First-principles data

[r2SCAN meta-GGA] ordered PtSe1.8Te0.2 (space group P3m1), neutral vacant selenium site (site 6 of 9), pure-element reservoirs, 60-atom supercell (remark: doubtful: it includes the strain energy of another functional's geometry): ΔE_f = 1.83 eV
[HSE06 hybrid DFT] Ga2AlPSb2 (space group Cm), germanium replacing antimony, 1 out of 10 (remark: doubtful: it includes the strain energy of another functional's geometry): substitution energy E_sub = 1.02 eV
[r2SCAN meta-GGA] Ba5Ga2Bi5 (space group C2/m), (110) surface, 13.4 Å film: specific surface energy = 0.51 J m⁻²
[r²SCAN+rVV10] rhombohedral KNbO3 (space group R3m), silver replacing niobium, 1 out of 7: computed widest DOS gap near the Fermi level E_F = 1.784 eV, computed energy gap between occupied and unoccupied states = 0.636 eV
[MACE-MPA-0 (machine-learned potential)] Pd4Zn2GaSn (space group P4/mmm), neutral tin-on-palladium antisite defect, pure-element reservoirs, 32-atom supercell: ΔE_f = 2.15 eV
[DFT (PBEsol)] V2WCr3 (space group Cmmm): volume per atom = 12.5 Å^3/atom
[HSE06 hybrid DFT] Ta2Mo2CN (space group P-3m1), oxygen replacing carbon, 1 out of 4: substitution energy E_sub = -0.43 eV
[DFT (PBEsol)] Ti6Pt7Al16 (space group Fm-3m), lead replacing aluminum (13-fold site), 1 out of 16: DOS near E_F (about ±0.4 eV) = 0.365 states/eV per atom
[r2SCAN meta-GGA] Ge7Si2C3 (space group Cm), neutral vacant germanium site (site 1 of 7), 36-atom supercell: mean outward displacement of first-shell atoms from the defect site = -0.277 Å, maximum host-atom displacement = 0.414 Å
[HSE06 hybrid DFT] YNiAl4Ge2 (space group R-3m): computed band gap E_g = 0.00 eV
[HSE06 hybrid DFT] ZrNiSi (space group P4/nmm), platinum replacing nickel, 1 out of 8: DOS near E_F (about ±0.4 eV) = 0.368 states/eV per atom
[r2SCAN meta-GGA] FeRh2Pt (space group P4/mmm), neutral vacant rhodium site, 32-atom supercell: mean outward displacement of first-shell atoms from the defect site = -0.027 Å, maximum host-atom displacement = 0.047 Å
[r²SCAN+SOC] Ta5W4Al (space group P4/mmm), (110) surface, 9.2 Å film (remark: doubtful: it includes the strain energy of another functional's geometry): specific surface energy = 2.84 J m⁻²
[HISS] SrMg3Cu (space group P21/m), (001) surface, 13.7 Å film: computed band gap E_g = 0.00 eV
[r2SCAN meta-GGA] Ba5Ga5Sn (space group P-6m2): unit-cell parameter a = 5.998 Å, c-axis length = 11.00 Å [measured: a = 5.995, c = 10.86 Å (diffraction)]
[DFT (PBEsol)] Ru3CoAl4 (space group P4/mmm), neutral vacant aluminum site (8-fold site), 32-atom supercell: DOS near E_F (about ±0.4 eV) = 0.820 states/eV per atom
[r²SCAN+rVV10] TaCo5 (space group Cmmm), (100) facet, 3.6 Å thick film: DOS near E_F (about ±0.2 eV) = 0.882 states/eV per atom, largest single-site spin moment (m_max) = 1.891 Bohr magnetons
[HSE06 hybrid DFT] AgZnInTe3 (space group Cm): heat of formation = -0.47 eV/atom
[HISS] Ti4AlC3 (space group P63/mmc): DOS near E_F (about ±0.4 eV) = 0.191 states/eV per atom
[DFT (PBEsol)] Y3Rh2Au3 (space group P-62m): lowest zone-center optical phonon frequency (negative if imaginary) = 68.04 1/cm
[HSE06 hybrid DFT] HfPdNiAl (space group P6_3mc), neutral vacant nickel site, pure-element reservoirs, 32-atom supercell (remark: doubtful: it includes the strain energy of another functional's geometry): ΔE_f = 2.17 eV
[mBEEF] Nb2Mn3Ge (space group R-3m): DOS near E_F (about ±0.4 eV) = 0.846 states/eV per atom, spin polarisation of the electronic states near the Fermi level = -10.72 %, largest single-site spin moment (m_max) = 2.227 Bohr magnetons
[DFT (PBEsol)] SrGeV2O8 (space group C2/m): heat of formation = -2.45 eV/atom
[HSE06 hybrid DFT] Fe6BGe2 (space group P-62m), neutral vacant iron site (13-fold site), pure-element reservoirs, 27-atom supercell (remark: doubtful: it includes the strain energy of another functional's geometry): ΔE_f = 0.52 eV